DFT results

Sb3Te2S2 (C2/m) by r2SCAN+rVV10, from the Fermi surface => directionally averaged Drude plasma energy 3.77 eV
Heusler Au2HfIn by PBEsol => cell volume per atom 18.7 Å^3/atom [experiment: volume 17.28 Å³/atom (diffraction)]
Cu2BeSiTe4 (I-42m), (102) surface by r2SCAN => surface formation energy 0.40 J/m²
Gd5Y3O12 (gadolinium yttrium oxide) (I212121) by Boltzmann equation in r2SCAN => wave-like tunneling fraction of the lattice thermal conductivity at 300 K calculated with r2SCAN 5.79 %, mean relative phonon linewidth at 300 K (r2SCAN) 1.5 %
KAg2PS4 (I-42m) by r2SCAN+rVV10 => formation energy from the elements -0.59 eV atom⁻¹
GaSiTe (R-3m) by r2SCAN+D4 => minimum optical phonon frequency at q = 0 43 1/cm, maximum zone-center phonon frequency with LO-TO splitting 464 1/cm, highest principal value of the static permittivity tensor ε(0) 11.91
Zr5AlSn2 (I4/mcm) by r2SCAN => width of the energy window where the principal components of Re ε differ in sign 0.00 eV, C* value in CIELAB colour space 1, perceptual lightness L* 73, redness (a*) 0.00, CIE b* 1, minimum plasma energy over polarizations 1.91 eV
Na2CdTeS (P3m1) by r2SCAN => incompressibility 28 GPa
LiTi4N5 (lithium titanium nitride) (I4/m) by PBEsol => magnetic moment 0.00 μ_B/atom
L21 Ru2MnGa by time-dependent r2SCAN => TDDFT principal electron energy-loss peak position 25.8 eV
dreyerite (bismuth vanadate) by r2SCAN => ε∞ (r2SCAN) 5.37
CsZr2(AsO4)3 (R-3c) by HSE06 => magnetic moment 0.00 μ_B/atom
MgTeO4 (P21/c) by r2SCAN+rVV10 => magnetic moment 0.00 μ_B/atom
delta-TaN (Fm-3m) by G0W0@r2SCAN => excited-electron lifetime at 2 eV from one-shot GW 5.7 fs, electron IMFP at 2 eV (G0W0) 3.9 nm, electron IMFP at 5 eV (G0W0) 1.4 nm, inelastic lifetime τ of 2 eV holes in the G0W0 approximation 7.5 fs, hot-hole inelastic mean free path λh at 2 eV from one-shot GW 8.5 nm
defect chalcopyrite HgIn2Te4 by DD-r2SCANH with spin-orbit coupling => theoretical band gap 1.14 eV [experiment: band gap 0.86 eV (defect chalcopyrite (uncertain), 298 K)]
Pb3TiO5 (lead titanium oxide) (Pmm2) by an optimally tuned hybrid (PBE-based) => tuned short-range Hartree–Fock exchange fraction 16.3 %, Wannier spread Ω of the orbital used for tuning 2.69 Å²
YTiO3F(100) surface (C2/m) by r2SCAN => ionisation energy 7.76 eV
SrGa(BO3)F2 (P-62c), temperature: 300, mass of: Ga, mass: 27.0 by Boltzmann equation in r2SCAN, with Ga's mass set to 27 => share of κ_lat due to interband phonon tunnelling at 300 K (r2SCAN, Boltzmann equation, mass substitution on one element) 23.91 %, Γ_4ph/Γ_total of heat-carrying phonons at 300 K (r2SCAN, BTE, mass of one element changed) 23.1 %, κ-weighted median phonon MFP at 300 K with mass substitution on one element (Boltzmann transport, r2SCAN meta-GGA) 1.8 nm, a-axis lattice thermal conductivity κ_lat at 300 K with mass substitution on one element (r2SCAN, phonon BTE) 1.54 W/m·K, b-direction κph at 300 K from the Peierls–Boltzmann equation at the r²SCAN level, with one element assigned a different atomic mass 1.54 W/m·K, c-axis lattice thermal conductivity at 300 K from the Boltzmann transport equation in r2SCAN with the atomic mass of one element altered 1.49 W/m·K
beta-copper tetraborate by HSE06, on the structure from r2SCAN+U => optical dielectric constant 3.23
SrBiO3 (strontium bismuth oxide) (P21/c) by derived from AMSET without the carriers' screening of phonons (r2SCAN's bands fitted to HSE06's, with spin-orbit coupling), and from the phonons' Boltzmann equation (r2SCAN) => figure of merit zT at 900 K and optimal electron doping, with κl scaled from its 300 K value 0.413
PON (Cc), (20-1) surface by r2SCAN+rVV10 => surface formation energy 1.62 J/m²
Ni2Se3 (nickel selenide) (P-31c), (0001) surface plane by r2SCAN => E_vac − EF 4.90 eV
Hf3AlC2 MAX phase (P63/mmc) by r2SCAN, with independent particles => 365 nm k value of the film 2.32, 365 nm refractive index (RI) of the film 2.67
Ca2Ge2As3P (C2) by r2SCANh, of the electrons alone, at long wavelengths => refractive index anisotropy (Δn) 0.111, index of refraction 3.044
SmCrB4 (samarium chromium boride) (Pbam) by r2SCAN (remark: 4f moments left out) => magnetic moment 0.00 μ_B/atom
MgTiIn2 (P4/mmm) by r2SCAN => formation energy from the elements -0.22 eV atom⁻¹
Cu-Zr-Al compound Cu2ZrAl (P4/mmm) by r2SCAN (remark: the magnetic order is undecided) => magnetic moment 0.00 μ_B/atom
Li2HgSiO4 (I-42m) by r2SCAN => hydrostatic piezoelectric charge coefficient 0.0 pC/N, max. piezoelectric shear coefficient d_shear 10.7 pC/N, highest piezoelectric coupling k² for thickness-shear vibration 7.64 %
CdZn4Se4S (Imm2) by phonons at Γ and the response to a field (r2SCAN) => zero-frequency dielectric constant ε(0) given to AMSET 9.5, effective polar-optical-phonon (POP) energy 31 meV
Pd13Te3 (palladium telluride) (Fd-3m) by r2SCAN => second-highest principal plasma energy divided by the highest 1, integrated solar absorptance A_sol of an optically flat surface 38 %, visible light transmittance of a film 10 nm thick 32 %, localised surface plasmon Q factor (−ε1/ε2) for 633 nm light 0.37, optical reflectance for 633 nm light 59 %, polarization contrast in reflectance at 633 nm 0 points
Ac-Hg-Sn compound Ac2Hg2Sn3 (C2/m) by Eliashberg theory (on r2SCAN's linear response, with PBEsol's spin-orbit correction) => Sommerfeld coefficient γ (r2SCAN, SOC-corrected where applicable) 6.95 mJ/(mol K²), anisotropic Eliashberg Tc (r2SCAN, with any spin-orbit correction) 0.3 K, λ 0.46, isotropic Migdal–Eliashberg critical temperature 0.3 K, clean-limit London penetration depth (r2SCAN, with any spin-orbit correction) 76 nm, ξ_clean (r²SCAN, incl. spin-orbit coupling correction, if any) 2035 nm
NbZn2Al (P4/mmm) by r2SCAN => r2SCAN λ⟨ω²⟩ with spin-orbit correction where applied 99 meV², ω_log 24.1 meV